According to SevenNet-0 (machine-learned potential), ordered Al0.75In1.25O3 [#1] has a volume of 10.9 Å³ per atom.
According to DFT-PBEsol, Ga2InN3 [#36] has a volume of 12.6 Å³ per atom.
According to SevenNet-0 (machine-learned potential), PbZrSiO6 [#3] has a volume of 21.7 Å³ per atom.
At the optB88-vdW level, BaSc2B2O7 [R32] shows a volume of 17.9 Å³ per atom.
At the DFT (LDA) level, PbHgSSe [P3m1] shows a volume of 30.6 Å³ per atom.
At the DFT-r2SCAN level, bcc antimony shows a volume of 26.9 Å³ per atom. In experiments on Sb (R-3m), the volume is 29.99 Å³/atom (78 K, diffraction).
According to r²SCAN+D3(BJ), HfSn2S5Se [Cm] has a volume of 23.5 Å³ per atom.
At the DFT (LDA) level, Ge3Si3N8 [C2] shows a volume of 10.2 Å³ per atom.